DFT results

BaS3 (barium trisulfide) in Aea2 by r2SCAN+D3(BJ) (remark: doubtful: it includes the strain energy of another functional's geometry) -> formation energy per atom -1.4 eV per atom
PtAlF6 in C2/m by rVV10 -> Voigt–Reuss–Hill shear modulus 24.20 GPa, E_VRH 62.13 GPa, Hill-averaged Poisson ratio 0.284
α-cristobalite germanium(IV) oxide, (110) biaxial strain, ε∥ = +3%, ε⊥ = 0 by DFT-PBEsol -> static dielectric constant 6; vs experiment: unstrained GeO2 (P42/mnm): static permittivity 14.5 (single crystal, in the basal plane, infrared reflectance)
Sr2CuO2F2 in I4/mmm by optB86b-vdW+U -> volume per atom 14 Å^3/atom
Sr2LaNbO6 in I4/m by MS-B86bl -> relative energy vs. the R-3 polymorph 22.65 meV atom⁻¹
NbAl7 in P2/m by DFT-PBEsol -> lowest optical phonon frequency at Γ (imaginary shown as negative) 92.96 cm^-1, electron mean free path at room temperature 7.303 nm
NbIrLi in P-62m by DFT-PBEsol -> volume per atom 14 Å^3/atom
La3Sn in I4/mmm by BEEF-vdW -> volume per atom 33 Å^3/atom; vs experiment: La3Sn (Pm-3m): volume 33.65 Å³/atom (diffraction)
MgSiAsP in I2_12_12_1 by PET-OMat-S (machine-learned potential) -> K0 64 GPa
corundum-type diindium trioxide, -1.5% (11-20) biaxial strain by DD-RSH-CAM+SOC -> calculated bandgap 3.9 eV; vs experiment: unstrained In2O3 (corundum type, R-3c): band gap 3.0 eV (approximate)
AlAsO4 (aluminum orthoarsenate) in P2_1 by DFT-HSE06 -> volume per atom 17 Å^3/atom; vs experiment: AlAsO4 (P3121): volume 13.61 Å³/atom (173 K, diffraction)
TiTa3C2P2 in P3m1 by r2SCAN+SOC -> DOS near EF (about ±0.2 eV) 0.256 states/eV per atom
CsRbY2O4 in P-6m2, at the lattice parameters of CsRbLa2O4 by DFT-r2SCAN -> static dielectric constant 44
CaLaNi2As2 in P-3m1 by PET-OMat-S (machine-learned potential) -> K0 79 GPa
TiNbO4 in Cmmm by DFT-PBEsol -> DOS near EF (about ±0.2 eV) 0.574 states/eV per atom
Ba2GaTaO6 in Fm-3m by MACE-MPA-0+D3(BJ) (machine-learned potential) -> polycrystalline longitudinal sound velocity 5.882 km s⁻¹, transverse wave speed cT in a polycrystalline solid 3.314 km s⁻¹, elastic Debye temperature θD 463.3 K